First-principles data

According to AM05, MgCuAl (No. 74) has a volume of 15.6 Å³ per atom.
At the r²SCAN level, Rb3AgF4 (No. 71) shows an electron effective mass of 0.69 electron masses.
At the HSE06 level, ordered Mg0.5Zn0.5O (No. 115) (+1% biaxial strain parallel to (001)) shows a theoretical smallest direct gap of 3.458 eV. Measurements on Mg0.5Zn0.5O (alloy, P63mc) find a band gap of 4.5 eV (film).
At the HSEsol level, ordered BaSn0.5Ge0.5 (No. 38) (+1.5% biaxial strain parallel to (001)) shows a volume of 35.8 Å³ per atom.
At the MACE-MPA-0 (machine-learned potential) level, TiZrCrRu (P4mm) shows a volume of 15.8 Å³ per atom.
At the Stillinger-Weber (force field) level, Zn5SeS3Te (No. 8) shows a shear modulus (Hill average) of 34.88 GPa, a Young's modulus (Hill average) of 92.20 GPa, a highest zone-centre vibration of the computed cell of 443.9 cm⁻¹, an energy of mixing from Zn5Se4Te and Zn5S4Te in the Imm2 structure of 4.299 meV/atom, a Poisson's ratio (Hill average) of 0.322 and a longitudinal speed of sound in a polycrystal of 5.323 km/s.
At the r²SCAN level, Sr2Cr3As2O2 (I-4m2) shows a volume of 17.0 Å³ per atom.
At the PBEsol level, BaAg2GeSSe3 (No. 1) (-1% [100] uniaxial strain) shows an energy relative to the unstrained cell of 0.280 meV/atom and a uniaxial stress, positive in tension of -0.358 GPa.
According to HSE06, K2TaSCl5 (I4mm) (on the lattice of Rb2TaSCl5) has a theoretical smallest direct gap of 3.367 eV.
At the r²SCAN level, TiTa2Nb3 (P4/mmm) (-1.5% uniaxial strain along [110]) shows a lowest optical phonon at the zone centre (negative if imaginary) of 50.82 cm⁻¹.
At the r²SCAN+rVV10 level, CrGa2S4 (No. 164) (+1.5% biaxial strain parallel to (0001)) shows a density of states within about 0.2 eV of the Fermi level of 0.530 states/eV per atom, a spin polarisation near the Fermi level of 75.69 %, a largest spin moment on one atom of 3.519 μB, an energy relative to the unstrained cell of 3.529 meV/atom and a mean in-plane stress, positive in tension of 1.802 GPa.
At the HSE06 level, LiAg2Al3Te6 (No. 157) shows a density of 5.530 g/cm³, a mean distance to the nearest neighbour of 2.763 Å, a lattice constant a of 7.022 Å, a lattice constant c of 7.519 Å, a mean distance from Ag to its 4 nearest neighbours of 2.860 Å and a mean distance from Li to its 4 nearest neighbours of 2.841 Å.